DFT results

Task: estimate the PBE result for Pb3Sn2Se2Te3 in I4mm, No. 107 (under uniaxial strain of -1.5% in the [110] direction).
Answer: cell volume per atom 32.3 Å³ per atom

Task: estimate the PBEsol result for Ga2Al2GeO8 in C2/m (at 6 GPa).
Answer: cell volume per atom 10.0 Å³ per atom

In the lab, Ti (P63/mmc) shows a volume of 17.66 Å³/atom (diffraction).
Q: What does GFN1-xTB (tight binding) give for titanium in P6/mmm, No. 191?
A: The cell volume per atom is 18.3 Å³ per atom.

Q: What does PBE give for CaBaTi2O6 in P4/mmm, No. 123?
A: The cell volume per atom is 12.4 Å³ per atom.

As measured, ZnS (P63mc) has a volume of 19.81 Å³/atom (diffraction).
Task: estimate the PBEsol result for wurtzite zinc(II) sulfide in P63mc, No. 186.
Answer: cell volume per atom 19.2 Å³ per atom

Task: estimate the PBE result for Ga2BAs3 in P3m1, No. 156.
Answer: cell volume per atom 20.4 Å³ per atom

Task: estimate the SevenNet-l3i5 (machine-learned potential) result for CuIrNiAl in R3m.
Answer: cell volume per atom 12.6 Å³ per atom

Task: estimate the PET-OMAD-S (machine-learned potential) result for In3NPAs in Imm2, No. 44.
Answer: cell volume per atom 22.5 Å³ per atom